With GGA-PBE, we obtain for CdSiO3 (C2/m, monoclinic) ((100) plane strained biaxially by -1.5%) a conduction-band effective mass of 0.35 m_e.

With rev-vdW-DF2, we obtain for Sn2SiS4 (P2_1/c, monoclinic) (uniaxially strained by +3% along [010]) a reciprocal of the direction-averaged inverse hole effective mass of 1.484 m_e, a ΔE vs. the undeformed cell of 1.518 meV atom⁻¹ and a uniaxial tensile stress (negative in compression) of 0.714 GPa.

With LAK, we obtain for Ruddlesden-Popper Sr2TiO4 ((110) plane strained biaxially by -2%) (remark: doubtful) a conduction-band effective mass of 0.69 m_e.

With PBE+D3(BJ), we obtain for Al3N2P (Amm2, orthorhombic) a computed minimum direct band gap of 0.618 eV.

Calculations on Bi2CuO4 (I4/mmm, tetragonal) with MACE-MPA-0 (machine-learned potential) yield a volume of 14 Å^3/atom. In experiments on Bi2CuO4 (P4/ncc), the volume is 14.96 Å³/atom (75 K, diffraction).

With PW91, we obtain for CuGeO2 (P4/nmm) (remark: doubtful: it includes the strain energy of another functional's geometry) a formation energy from the elements of -0.8 eV atom⁻¹.

With MACE-MPA-0 (machine-learned potential), we obtain for In12P6BiSb4As (Cm, monoclinic) a volume of 31 Å^3/atom.

With GGA-PBEsol, we obtain for MgCd2ZnTe4 (Pm) (at 1.5 GPa) a computed minimum direct band gap of 1.058 eV.